Simulation summary

We ran SevenNet-l3i5 (machine-learned potential) on Zr2HfC3 in P3m1, No. 156 (remark: without LO-TO splitting) and found that its highest zone-center phonon is 571 cm-1. In experiments on Bi2Te3 (rhombohedral, R-3m), the highest zone-centre phonon is 133 cm⁻¹ (300 K, Raman). We ran WC on Bi2Te3 in P21/m (remark: without LO-TO splitting) and found that its highest zone-center phonon is 141 cm-1. We ran PET-OMat-S (machine-learned potential) on CoRh2Ru2 in Immm, No. 71 (remark: without LO-TO splitting) and found that its highest zone-center phonon is 228 cm-1. We ran PBEsol on AlFeMnW in F-43m, No. 216 (-1% biaxial strain in the (001) plane) (remark: without LO-TO splitting) and found that its highest zone-center phonon is 370 cm-1.